Simulation summary

| formula | symmetry | case | functional | remark | work function [eV] | experiment |
|---|---|---|---|---|---|---|
| TiNbCu2 | P2/m | (100) surface, 14.4 Å film | r²SCAN | - | 3.79 | - |
| HfWNi₄ | - | film with its surfaces parallel to the (100) planes, ~8 Å slab cut parallel to {001} of the tetragonal parent structure, with Pt occupying the outermost Ni sites | LDA | - | 5.00 | - |
| MnCoAlSi(110) surface | F4̄3m | 5.9-Å-thick slab | GGA-PBE | doubtful | 4.77 | - |
| Ga2Cu | - | (110) film, about 10 Å thick | GGA-PBEsol | - | 4.52 | - |
| SbVSe₄ | P2/m | ultrathin sheet, layer number N = 1 | PBE+D3(BJ) | - | 5.31 | - |
| rock-salt yttrium mononitride(110) surface | - | 5.1-Å-thick slab | LDA | - | 3.18 | - |
| 3R-niobium(IV) selenide | - | ultrathin sheet, 4 ML | GGA-PBEsol | - | 5.60 | NbSe2 (P63/mmc): work function = 5.9 eV |
| zirconium | - | film with its surfaces parallel to the (111) planes, ≈10-Å-thick layer | r²SCAN | - | 4.35 | - |
| α-NiS | P63/mmc | (11-20) surface, 3.4 Å film | GGA-PBEsol | - | 4.99 | - |
| Li₃LaBi₂ | - | film with its surfaces parallel to the (101̄0) planes, thickness ~12 Å, In replacing the outermost Li atoms | PBE+D3 | - | 4.48 | - |
| In₂SbBi | - | Si_Bi (site 2 of 3) in a sheet, 1 out of 6 | r²SCAN | doubtful | 4.87 | - |
| TaWS4 | Pmma | sheet, 2 layers | PBE+D3(BJ) | - | 5.84 | - |
| SnGe | P-6m2 | (0001) surface, 7.2 Å film, hydrogen-capped | GGA-PBE | - | 4.54 | - |
| CsCl-type CoGa(110) surface | - | 6.1-Å-thick slab | GGA-PBE | - | 4.78 | - |
| Pt₂Al₉(001) surface | P2₁/c | 8.8-Å-thick slab | GGA-PBEsol | - | 4.42 | - |
| beta-antimony(III,V) oxide(001) surface | C2/c | 9.1-Å-thick slab | GGA-PBEsol | - | 5.37 | - |